Computed values

## trigonal SnNCl (space group P3m1, #156), -3% [1$\bar{1}$00] uniaxial strain
LDA (VWN) results
calculated band-gap energy: 0.74 eV

## tetragonal ordered Sc$_{0.5}$In$_{0.5}$N (space group P$\bar{4}$m2, #115)
DFT-PBEsol results
calculated band-gap energy: 1.24 eV

## LaRh3B (space group Pm-3m), +2.25% uniaxial strain along [001], other dimensions held
revPBE results
calculated band-gap energy: 0.00 eV
experiment: unstrained LaRh3B (Pm-3m): band gap = 0 eV (a metal, no gap)

## wurtzite MgS (space group P63mc)
DFT-PBEsol results
calculated band-gap energy: 3.31 eV

## hexagonal ordered Si$_{0.5}$Ge$_{0.5}$ (space group P6$_{3}$/mmc, #194)
rVV10 results
calculated band-gap energy: 0.00 eV
experiment: Si0.5Ge0.5 (alloy, amorphous): optical gap = 1.45 eV (film, hydrogenated a-Si,Ge:H, about 50 at.% Ge, glow discharge, Tauc plot)

## cubic SnZnAc$_{2}$ (space group Fm$\bar{3}$m, #225), +1% biaxial (001) strain at constant perpendicular cell length
DFT-r2SCAN results
calculated band-gap energy: 0.00 eV

## ordered CuGaSe$_{0.5}$S$_{0.5}$Te, 2D form
PBEsol+D3(BJ) results
calculated band-gap energy: 0.00 eV

## hexagonal Pt$_{6}$MoNb (space group P$\bar{6}$m2, #187), +2% strain along the [0001] axis, no transverse cell relaxation
optB88-vdW results
calculated band-gap energy: 0.00 eV

## cubic lithium iodide (LiI) (space group Fm$\bar{3}$m, #225), under 3 GPa
DFT-PBE results
calculated band-gap energy: 4.36 eV
experiment: LiI (Fm-3m) at ambient pressure: band gap = 5.9 eV

## CaSi2 (space group Pnma)
HSE06@PBE results
calculated band-gap energy: 0.53 eV
experiment: CaSi2 (6-layer polytype, R-3m): band gap = 0 eV (metallic, no gap)

## GeSi2O6 (space group C222), -1% biaxial strain in the (001) plane
DFT (LDA) results
calculated band-gap energy: 4.60 eV

## C5Si (space group P3m1), -1.5% biaxial strain in the (0001) plane
PBE0 results
calculated band-gap energy: 2.45 eV